compound	space group	system	expt.	functional	remark	result
hexagonal SnAlCr4C2	P-6m2, No. 187	under biaxial strain of -2.4% in the (0001) plane	-	GGA-PBEsol	-	relative change in the (0001) interplanar spacing 1.662 %
trigonal Zn2CdS3	P3m1, No. 156	+3% strain along [11-20], no Poisson relaxation	-	CHGNet 0.3.0 (machine-learned potential)	-	total energy per atom referenced to zero strain 5.017 meV atom⁻¹; applied uniaxial stress (σ > 0 for tension) 2.258 GPa
rhombohedral Au2In5Sb7	R3m, No. 160	constrained to the In5Ga2Sb7 lattice	-	LAK	-	electronic density of states near the Fermi level (within about 0.4 eV) 0.275 states/eV per atom
orthorhombic W2Ni2Pb4O13	Imm2, No. 44	-	-	PBE+U	-	calculated E_CBM − E_VBM over the mesh k-points only (may exceed the true Eg, taken as 0 if below 0.1 eV) 0.00 eV
rhombohedral AsI3	R-3, No. 148	uniaxial [1-100] strain of +0.8%	-	PBEsol+D3(BJ)	-	electron effective mass 0.71 m0
monoclinic TiW2HfSi4	Pm, No. 6	+1% biaxial (001) strain at constant perpendicular cell length	-	GGA-PBE	-	electronic density of states near the Fermi level (within about 0.2 eV) 0.331 states/eV per atom
orthorhombic TiZrSn2O6	Pmm2, No. 25	-	-	optB88-vdW	doubtful	electron effective mass 1.35 m0
trigonal Cr2Te3	P-31c, No. 163	under biaxial strain of +3% in the (0001) plane	-	GGA-PBEsol	-	relative change in the (0001) interplanar spacing -2.701 %
monoclinic CoMn3Mg3O8	C2/m, No. 12	-	-	PBE+U	-	magnetic moment 0.27 μ_B/atom
B1 HfN	-	-	shear modulus 202 GPa (cubic), Young's modulus 411 GPa (rock salt), C11 679 GPa (295 K, neutron scattering), C12 119 GPa (rock salt)	GGA-PBEsol	-	electronic density of states near the Fermi level (within about 0.2 eV) 0.301 states/eV per atom; average band velocity magnitude at EF 10.96 10⁵ m/s; Hill-averaged shear modulus GH 173.1 GPa; VRH Young's modulus 434.1 GPa; single-crystal elastic constant C11 655.7 GPa; single-crystal elastic constant C12 112.7 GPa
tetragonal CuBiLaS4	I4mm, No. 107	under 15 GPa pressure	-	GGA-PBEsol	-	electronic density of states near the Fermi level (within about 0.2 eV) 0.135 states/eV per atom
stannite SnZnAg2Te4	-	-	-	MACE-MPA-0 (machine-learned potential)	-	Hill-averaged shear modulus GH 10.53 GPa; VRH Young's modulus 28.75 GPa; single-crystal elastic constant C11 41.61 GPa; single-crystal elastic constant C12 31.47 GPa; single-crystal elastic constant C13 31.63 GPa; single-crystal elastic constant C33 47.81 GPa
orthorhombic Si2N2O	Cmc21, No. 36	under biaxial strain of +2% in the (001) plane	-	GGA-PBEsol	-	maximum first-shell Si–neighbour separation r_max 1.751 Å; relative change in the (001) interplanar spacing -0.685 %
tetragonal AlRu2Nb	P4/mmm, No. 123	sheared by +4.5% between the [110] and [001] axes	-	DFT-LDA	without LO-TO splitting	highest phonon wavenumber at q = 0 (without LO–TO splitting) 381 cm⁻¹
Na2ScFeF7	Imma	-	-	PBE+U	-	highest spin moment of any atom 3.780 μ_B
orthorhombic SnSiSe2F2	Pmn21, No. 31	-	-	PBE+D2	-	calculated minimum direct band gap 1.514 eV